chalcopyrite silver gallium telluride / the RPA on the bulk modulus (on r2SCAN's orbitals) / bulk modulus K calculated within the RPA 48 GPa; vs experiment: bulk modulus 41.2 GPa (by x-ray diffraction under pressure, on a powder)
monoclinic Ba2SrWO6 (space group C2/m, No. 12) / the RPA on the bulk modulus (on r2SCAN's orbitals) / bulk modulus K calculated within the RPA 116 GPa
zinc-blende cadmium sulfide (space group F-43m, No. 216) / the RPA on the bulk modulus (on r2SCAN's orbitals) / bulk modulus K calculated within the RPA 66 GPa; vs experiment: CdS (P63mc): bulk modulus 61.5 GPa
half-Heusler LiInGe / the RPA on the bulk modulus (on r2SCAN's orbitals) / bulk modulus K calculated within the RPA 53.4 GPa